{"compound": "monoclinic ZnCd3Mg2O6", "space_group": "P2/m, No. 10", "system": "-1% axial strain in the [010] direction", "method": "PBE0@PBE", "computed minimum direct band gap [eV]": 2.825}
{"compound": "MoReS4", "space_group": "P-6m2", "method": "rev-vdW-DF2", "remark": "doubtful: the average over energy may be far from the value at the Fermi level itself, and can even change the other way", "average DOS within approximately ±0.2 eV of the Fermi level [states/eV per atom]": 0.561}
{"compound": "cubic CuCoRhNb", "space_group": "F-43m, No. 216", "method": "DFT-r2SCAN", "c44 [GPa]": 114.0, "polycrystalline Poisson's ratio ν (Hill average)": 0.401}
{"compound": "rhombohedral BiAuS2", "space_group": "R-3m, No. 166", "system": "at the lattice parameters of AgBiS2", "method": "DFT-r2SCAN", "average DOS within approximately ±0.2 eV of the Fermi level [states/eV per atom]": 0.112}
{"compound": "Mg2Cu2Ga3", "space_group": "C2/m", "method": "DFT-r2SCAN", "mean atomic volume [Å³/atom]": 16}
{"compound": "monoclinic CoPSe", "space_group": "P2_1/c, No. 14", "system": "biaxial ε_∥ = +2.4%, (100) plane", "method": "DFT-PBEsol", "computed bandgap [eV]": 0.0}
{"compound": "trigonal TiSeTe", "space_group": "P3m1, No. 156", "method": "DFT (LDA)", "computed bandgap [eV]": 0.0}
{"compound": "trigonal W2NbS2Se4", "space_group": "P3m1, No. 156", "method": "DFT (LDA)", "average DOS within approximately ±0.2 eV of the Fermi level [states/eV per atom]": 0.358}
{"compound": "rhombohedral In4Au2Pd", "space_group": "R-3m, No. 166", "method": "DFT-PBEsol", "average DOS within approximately ±0.2 eV of the Fermi level [states/eV per atom]": 0.373}
{"compound": "Ru7PtNi2", "space_group": "P3m1", "method": "DFT-r2SCAN", "ΔH_f [eV atom⁻¹]": 0.1}
{"compound": "Cr2B", "space_group": "I4/mcm", "system": "-2% biaxial strain in the (001) plane", "expt.": "unstrained Cr2B (I4/mcm): volume = 9.67 Å³/atom (diffraction)", "method": "r2SCAN+rVV10", "mean atomic volume [Å³/atom]": 9}
{"compound": "PbTiSe3", "space_group": "Amm2", "method": "DFT-HSE06", "computed minimum direct band gap [eV]": 1.329}
{"compound": "rhombohedral Al3Ga3InAs7", "space_group": "R3m, No. 160", "method": "HISS", "computed bandgap [eV]": 1.6}
{"compound": "PdPtMnTe6", "space_group": "P312", "method": "DFT-HSE06", "remark": "doubtful: it includes the strain energy of another functional's geometry", "ΔH_f [eV atom⁻¹]": -0.4}
{"compound": "orthorhombic SnIr3Y3", "space_group": "Cmcm, No. 63", "method": "MACE-MPA-0 (machine-learned potential)", "mean atomic volume [Å³/atom]": 22}
{"compound": "Ta7Pt", "space_group": "I4/mmm", "method": "MACE-MPA-0 (machine-learned potential)", "c44 [GPa]": 76.86, "polycrystalline Poisson's ratio ν (Hill average)": 0.378, "polycrystalline longitudinal elastic wave velocity v_l [km s⁻¹]": 4.385, "polycrystalline transverse sound velocity [km s⁻¹]": 1.942, "Debye characteristic temperature from elastic data [K]": 250.0}
{"compound": "YTa3O9", "space_group": "Pnma", "system": "on the lattice of LaTa3O9", "method": "HSE12", "computed minimum direct band gap [eV]": 4.630}
{"compound": "hexagonal TiSe2", "space_group": "P6_3mc, No. 186", "system": "biaxial ε_∥ = -2%, (0001) plane", "method": "MS1", "average DOS within approximately ±0.2 eV of the Fermi level [states/eV per atom]": 0.261}
{"compound": "monoclinic MoWY2Ge2C", "space_group": "Cm, No. 8", "system": "+1.5% axial strain in the [001] direction", "method": "DFT-PBEsol", "remark": "doubtful: the average over energy may be far from the value at the Fermi level itself, and can even change the other way", "average DOS within approximately ±0.2 eV of the Fermi level [states/eV per atom]": 0.271}
{"compound": "orthorhombic Hg3MgSe2Te2", "space_group": "Cmm2, No. 35", "method": "DFT-HSE06", "computed bandgap [eV]": 0.6}
{"compound": "rhombohedral Ga4Co3Pt", "space_group": "R3, No. 146", "method": "PBEsol+SOC", "average DOS within approximately ±0.2 eV of the Fermi level [states/eV per atom]": 0.800, "maximum local spin moment [Bohr magnetons]": 0.640, "largest orbital moment magnitude on any atom [Bohr magnetons]": 0.034}
{"compound": "TaNi7", "space_group": "C2/m", "method": "DFT-PBEsol", "mean atomic volume [Å³/atom]": 11}
{"compound": "tetragonal TiLi2Ag2S4", "space_group": "I-42m, No. 121", "method": "PBE0", "absorption edge at α = 10 μm⁻¹ [eV]": 3.995, "spectral reflectance at 589 nm [%]": 16.24, "real part of the complex refractive index at 589 nm": 2.350, "extinction coefficient at 589 nm": 0.000, "real part of the complex refractive index at 193 nm": 1.409, "extinction coefficient at 193 nm": 1.249}
{"compound": "VMo6Cr", "space_group": "Cmmm", "method": "HISS", "average DOS within approximately ±0.2 eV of the Fermi level [states/eV per atom]": 0.460}
{"compound": "tetragonal Al6Tl4TiHf", "space_group": "I-42m, No. 121", "method": "rev-vdW-DF2", "average DOS within approximately ±0.4 eV of the Fermi level [states/eV per atom]": 0.456}
{"compound": "monoclinic C3H9ClPb", "space_group": "P2_1/m, No. 11", "method": "HSE06+D3", "calculated density [g/cm³]": 2.840, "average nearest-neighbor distance [Å]": 1.273, "conventional unit cell angle β [degrees]": 89.93, "mean distance d_avg of the 3 nearest atoms from the Pb site [Å]": 2.198}
{"compound": "LaCu2O4", "space_group": "I41/a", "method": "HISS", "mean atomic volume [Å³/atom]": 12}
{"compound": "MgIr8", "space_group": "I4/mmm", "method": "DFT-PBEsol", "average DOS within approximately ±0.2 eV of the Fermi level [states/eV per atom]": 0.976}
{"compound": "rhombohedral NiCO3", "space_group": "R-3c, No. 167", "system": "uniaxially strained by +2% along [1-100], zero transverse strain", "expt.": "NiCO3 (R-3c): ordered moment = 1.9 μB (for Ni, at 4.5 K, by neutron diffraction, on a powder)", "method": "DFT-r2SCAN", "remark": "not the ground state", "hole effective mass (harmonic mean over directions) [m_0]": 1.669, "maximum local spin moment [Bohr magnetons]": 1.709, "E_strained − E_unstrained [meV per atom]": 3.024, "uniaxial stress (+ tensile, − compressive) [GPa]": 5.896}
{"compound": "monoclinic PtSnTiS6", "space_group": "Cm, No. 8", "method": "rev-vdW-DF2", "ΔH_f [eV atom⁻¹]": -0.8}
{"compound": "orthorhombic VWS4", "space_group": "Cmm2, No. 35", "system": "at the lattice parameters of WMoS4", "method": "DFT (LDA)", "average DOS within approximately ±0.2 eV of the Fermi level [states/eV per atom]": 0.486}
{"compound": "Ir4HgIn3", "space_group": "P4/mmm", "method": "MACE-MPA-0 (machine-learned potential)", "remark": "doubtful: it relaxed to a cell whose proportions differ from the given one's by over 8%; without LO-TO splitting", "ω_max(Γ) [1/cm]": 185}